First-principles data

[PBEsol] PdAu2Zn6 (C2/m): DOS within ~0.2 eV of E_F = 0.204 states/eV per atom
[AM05] kesterite-type copper zinc tin selenide, Al_{Cu} defect (site 1 of 2), 1 in 8 (remark: doubtful: it includes the strain energy of another functional's geometry): ΔE_sub = -0.09 eV
[r2SCAN] MnRh2Pd6 (C2/m) (remark: not the ground state): net magnetization = 0.81 μ_B/atom
[HSE12] elemental tantalum (Im-3m), Y_{Ta} defect, 1 in 32: DOS within ~0.4 eV of E_F = 0.986 states/eV per atom
[MACE-MPA-0 (machine-learned potential)] hafnium germanate (P4/nbm): average volume per atom = 10.4 A^3/atom [measured: HfGeO4 (I41/a): volume = 10.34 Å³/atom (diffraction)]
[PBEsol] Sc5ZrN6 (C2/m), O_{N} defect (site 2 of 2), 1 in 18: ΔE_sub = -2.38 eV
[HSE12s] Mg6MnGa2, (10-10)-oriented film, about 14 Å thick (on the ordered crystal's own axes), with In for the outermost Ga: theoretical energy gap = 0.00 eV
[HLE17] Mg2NiAg (Fm-3m), (110) surface, 6.7 Å film: DOS within ~0.2 eV of E_F = 0.419 states/eV per atom
[r2SCAN] Cd3Sn2PbAs3Sb3 (Cm): average nearest-neighbor distance around Sn (CN = 4) = 2.796 Å, average nearest-neighbor distance around Pb (CN = 4) = 2.886 Å
[r²SCAN-L] osmium(IV) chloride (Cmmm), neutral V_{Cl} defect (2-fold site), 30-atom cell, Os-rich (remark: doubtful: it includes the strain energy of another functional's geometry): ΔE_f = 2.13 eV
[HISS] (110) In3Se4 surface (C2/m), 11.4 Å film: theoretical energy gap = 0.00 eV [measured: In3Se4 (phase not stated): optical gap = 0.55 eV (approximate, self-doped n-type)]
[r2SCAN] Cs2InBr4Cl (I4mm): arithmetic mean of the Voigt and Reuss shear moduli = 2.93 GPa, E_Hill = 8.02 GPa, second-order elastic constant C11 = 14.22 GPa, second-order elastic constant C12 = 6.23 GPa, second-order elastic constant C13 = 8.51 GPa, second-order elastic constant C33 = 15.46 GPa
[B1WC] iridium triarsenide (Im-3): theoretical largest energy gap near the Fermi level = 0.901 eV, theoretical energy gap between occupied and unoccupied states = 0.901 eV
[LDA] Ca3AlO (Pm-3m), Zn substituting for Ca, 1 in 24: DOS within ~0.4 eV of E_F = 0.538 states/eV per atom
[rVV10] silicon sesquitelluride (P-31m): lowest ω_opt(Γ) (< 0 if imaginary) = 57.73 1/cm
[HSE06] SnGe2SeTe2 (Cm): theoretical lowest direct band-gap energy E_dir = 0.446 eV
[r²SCAN+rVV10] rubidium cyanamide (C2/m), Al_{C} defect, 1 in 7: total spin magnetic moment of the cell = 1 μ_B, maximum atom-resolved spin moment = 0.383 μ_B
[LDA] L12 trinickel aluminide, Cu_{Al} defect, 1 in 8 (remark: doubtful: it includes the strain energy of another functional's geometry): ΔE_sub = 2.28 eV
[r2SCAN] (010) Pb3CdSSe3 surface (Cm), 4.2 Å film: CBM depth below vacuum = 2.96 eV
[OFR2] Pt2Ni5Ga2 (C2/m): theoretical energy gap = 0.00 eV
[r²SCAN+SOC] (001) Ag2Zn3Ga2 surface (C2/m), 6.5 Å film: E_vac − E_F = 4.65 eV
[HSE06] (101) TiZn surface (P4/mmm), 4.5 Å film (remark: doubtful: it includes the strain energy of another functional's geometry): surface energy σ = 1.78 J/m^2
[PBEsol+DMFT] KNiIrCl6 (P312): maximum long-time d-shell magnetic moment in the paramagnetic phase = 1.872 μ_B, highest instantaneous on-site magnetic moment of the d electrons = 1.908 μ_B
[r2SCAN] Ca3Ir2Zn3 (Cmcm), (001) surface, 22.2 Å film: surface energy σ = 0.88 J/m^2